DFT results

- Zr2MnGa3 (P6_3/mmc): DFT-r2SCAN formation energy from the elements -0.6 eV per atom
- TmMg3 (Pm-3m): DFT-r2SCAN Tm d-projected density of states at the Fermi level 1.98 per eV per Tm atom
- tetragonal double perovskite Ba2HoTaO6: DFT-HSE06 (remark: 4f levels left out) calculated smallest direct band-gap energy E_g,dir 5.09 eV
- Mn2HfSb (I4/mmm): DFT-r2SCAN ρ_calc 9.18 g cm⁻³, signed distance to the hull of all other phases (positive above) 167 meV atom⁻¹, cohesive energy (E_coh) 3.99 eV per atom, DOS(E_F) 0.65 per eV per atom
- Sr2CuMnO5 (Pmmm): r²SCAN+U formation energy from the elements -2.3 eV per atom
- Co2FeO3F (C2/m), transition: Curie: r²SCAN+U+rVV10 fit to orders, Monte Carlo T_C (energy-mapping method) 237 K
- BaCuGe2O6 (P-4): DFT-r2SCAN largest atom-resolved magnetic moment 0.66 μ_B, magnetisation μ_0M 0.00 T, energy by which FM order is favored over the best competing order -4 meV per magnetic atom
- CsCrS2 (R-3m): DFT-PBE ρ_calc 4.44 g cm⁻³, signed distance to the hull of all other phases (positive above) 42 meV atom⁻¹, cohesive energy (E_coh) 3.59 eV per atom
- TiO2 (Fd-3m): DFT-HSE06 calculated smallest direct band-gap energy E_g,dir 5.00 eV, ρ_calc 1.85 g cm⁻³, signed distance to the hull of all other phases (positive above) 62 meV atom⁻¹; vs expt.: TiO2 (anatase, I41/amd): smallest direct gap 3.5 eV; TiO2 (phase not stated): density 4.26 g/cm³ (theoretical density)
- Bi2Sb4Te7Se2 (P-3m1): DFT-HSE06 calculated E_gap 0.2 eV
- Fe2CrVO6 (R3): DFT-r2SCAN V/N 10 Å³/atom
- Ba3Fe2O5(OH)4 (P1): r²SCAN+rVV10 ρ_calc 5.67 g cm⁻³, signed distance to the hull of all other phases (positive above) 48 meV atom⁻¹, cohesive energy (E_coh) 4.85 eV per atom
- SbSeI (Pnma): r²SCAN+rVV10 ρ_calc 5.67 g cm⁻³, signed distance to the hull of all other phases (positive above) -42 meV atom⁻¹, cohesive energy (E_coh) 2.68 eV per atom; vs expt.: density 5.88 g/cm³ (298 K, X-ray)
- TiVN2 (R-3m): DFT-r2SCAN K_0 271 GPa
- SrBiRuO6 (P-31m): DFT-r2SCAN largest atom-resolved magnetic moment 1.40 μ_B, magnetisation μ_0M 0.00 T
- LaRh2P2 (I4/mmm): DFT-r2SCAN magnetic moment 0.0 Bohr magnetons per atom
- Sc2CI (P6_3/mmc): DFT-r2SCAN K_0 82 GPa
- Mn4NBr5 (P-3m1): r²SCAN+U+rVV10 (remark: the magnetic order is undecided) largest atom-resolved magnetic moment 4.55 μ_B, magnetisation μ_0M 0.00 T, abs(P(E_F)) 0.0 %
- Ni3Bi2S2 (Pmma): DFT-r2SCAN ρ_calc 8.38 g cm⁻³, signed distance to the hull of all other phases (positive above) 38 meV atom⁻¹, cohesive energy (E_coh) 3.77 eV per atom, DOS(E_F) 0.50 per eV per atom; vs expt.: Ni3Bi2S2 (parkerite, Pmc21): density 8.4 g/cm³
- Ni2SiP (Pmn2_1): DFT-r2SCAN calculated E_gap 0.0 eV
- thiospinel MnSc2S4: r²SCAN+rVV10 largest atom-resolved magnetic moment 4.19 μ_B, magnetisation μ_0M 0.00 T, energy by which FM order is favored over the best competing order -7 meV per magnetic atom; vs expt.: ordered moment 5.27 μB (cubic spinel, single crystal, for Mn, 1.38 K, single-crystal neutron diffraction refinement)
- FeSb2O6 (P-31m): r²SCAN+U largest atom-resolved magnetic moment 3.57 μ_B, magnetisation μ_0M 0.00 T, energy by which FM order is favored over the best competing order -4 meV per magnetic atom
- Rb3InTeI4 (R3m): DFT-r2SCAN V/N 55 Å³/atom
- AgI (P-3m1): r²SCAN+D4 energy cost of exfoliation per unit area (ΔE_exf) 11.7 meV Å⁻²
- Y2MnFeO6 (P21/c): DFT-r2SCAN formation energy from the elements -2.9 eV per atom
- Tl2TeS3 (Pnma): r²SCAN+rVV10 calculated smallest direct band-gap energy E_g,dir 1.59 eV; vs expt.: smallest direct gap 1.61 eV (UV/Vis/NIR absorption)
- Li3CrF6 (R3): r²SCAN+U V/N 10 Å³/atom
- α-GeS: r²SCAN+D4 formation energy from the elements -0.3 eV per atom; vs expt.: formation enthalpy -69 kJ/mol (orthorhombic)
- HgIBr (Pnma): r²SCAN+D4 lattice energy (E_latt) 76.0 kJ mol⁻¹
- BaAl2As2 (P6_3/mmc): r²SCAN+rVV10 V/N 26 Å³/atom
- Th5C3H4 (Immm): DFT-r2SCAN formation energy from the elements -0.5 eV per atom
- Li2SrCdAs2 (Pmc2_1): DFT-r2SCAN ρ_calc 4.56 g cm⁻³, cohesive energy (E_coh) 2.85 eV per atom